DFT results

Q: What does r2SCAN+rVV10 give for As2Te3 (P21/c)?
A: The mass density is 5.74 g/cm^3, the decomposition energy (negative if stable) is 23 meV/atom and the cohesion energy is 2.71 eV/atom.
When As2Te3 (P21/c) is measured, the density is 6.1 g/cm³. When As2Te3 (C2/m) is measured, the cohesive energy is 2.64 eV per atom (heats of formation).

Q: What does the study of doping limits (r2SCAN, against HSE06's band edges) give for HoVO4 (I41/a)?
A: The p-type doping limit above the VBM is 1.24 eV and the n-type doping limit (E_CBM − EF) is -0.304 eV.

Q: What does r2SCAN give for Ta₃ZrN₆ (Ia-3, No. 206)?
A: The modulus of rigidity (G) is 108 GPa and the modulus of elasticity in tension is 287 GPa.

Task: estimate the r2SCAN result for 2H delafossite CuYO₂.
Answer: average volume per atom 15 Å³ per atom

Q: What does r2SCAN give for In6Se7 (P21/m)?
A: The theoretical E_gap is 0.2 eV.
Measurements on it find a band gap of 0.73 eV (300 K, microtransmittance).

Q: What does RPBE give for the (110) facet of Pd₁₃Te₃ (Fd-3m, No. 227)?
A: The RPBE E_ads(O₂, molecular) is -0.39 eV.

Task: estimate the r2SCAN+U result for CoZn₂TeO₆ (C2/c, No. 15).
Answer: bulk modulus B 154 GPa

Task: estimate the r2SCAN result for Bi₄O₄S₃ (Amm2, No. 38).
Answer: total magnetic moment per atom 0.0 μB per atom

Q: What does r2SCAN+rVV10 give for NaNbO2 (P63/mmc) (no spin)?
A: The mass density is 5.69 g/cm^3 and the cohesion energy is 5.92 eV/atom.

Q: What does RPBE give for the (100) facet of InNi₄Zr (F-43m, No. 216) (remark: on (100), N next to Zr, H to Ni and Zr)?
A: The RPBE energy barrier for NH₃ dissociation from the molecularly adsorbed state is 0.79 eV and the RPBE energy of the NH₃ dissociation transition state relative to the gas-phase molecule and clean surface is -0.104 eV.

Task: estimate the r2SCAN result for Hf₆ON₂ (P-31m, No. 162).
Answer: mass density 13.46 g/cm^3, decomposition energy (negative if stable) 44 meV/atom, cohesion energy 7.14 eV/atom and total DOS at the Fermi energy 0.65 per eV per atom

Task: estimate the r2SCAN result for Co as a dilute alloying solute in VB₃ (C2/m, No. 12).
Answer: cobalt heat of solution 0.56 eV, enthalpy of solution of Co at saturation 1.24 eV and ΔV per Co atom -1.4 Å^3

Q: What does r2SCAN give for Pt2Bi3Sb (P21)?
A: The bulk modulus B is 97 GPa.

Q: What does r2SCAN give for Ga₂Ba₃O₆ (P2₁/c, No. 14)?
A: The modulus of rigidity (G) is 23 GPa and the modulus of elasticity in tension is 61 GPa.

Q: What does the study of a defect (r2SCAN, against HSE06's band edges) give for the point defect V(O) in protoenstatite (MgSiO₃)?
A: The energy to form one oxygen vacancy in the most reducing (O-poor) limit, with the Fermi level at the centre of the band gap is 1.16 eV.

Task: estimate the HSE06 result for CoCs₂O₃ (Cmce, No. 64).
Answer: theoretical minimum direct band gap 3.09 eV

Task: estimate the r2SCAN+rVV10 result for SnLiSbSe₃ (P2₁/c, No. 14).
Answer: heat of formation -0.6 eV/atom

Task: estimate the r2SCAN+rVV10 result for Ag₃SmSe₃ (R-3, No. 148).
Answer: heat of formation -0.8 eV/atom

Task: estimate the r2SCAN result for the (311) surface of CdIn2Se2S2 (F-43m).
Answer: surface energy γ 0.4 J/m²

Q: What does r2SCAN give for Ir₃Ba₂O₈ (C2/m, No. 12)?
A: The bulk modulus B is 121 GPa.

Task: estimate the HSE06 result for MnZnTe₂ (R3m, No. 160).
Answer: theoretical E_gap 2.3 eV
When MnZnTe2 (alloy, F-43m) is measured, the optical gap is 2.0 eV (UV-vis-NIR absorption edge).

Task: estimate the r2SCAN result for GaTiCo₂ (Fm-3m, No. 225).
Answer: mass density 7.94 g/cm^3, decomposition energy (negative if stable) -77 meV/atom, cohesion energy 4.75 eV/atom and total DOS at the Fermi energy 0.26 per eV per atom

Task: estimate the HSE06 result for Sr₃Ge₂O₇ (I4/mmm, No. 139).
Answer: theoretical minimum direct band gap 4.00 eV, mass density 5.95 g/cm^3 and decomposition energy (negative if stable) 101 meV/atom

Task: estimate the r2SCAN+rVV10 result for the (100) facet of Ti₃CaN₄ (Pm-3m, No. 221).
Answer: surface energy γ 1.0 J/m²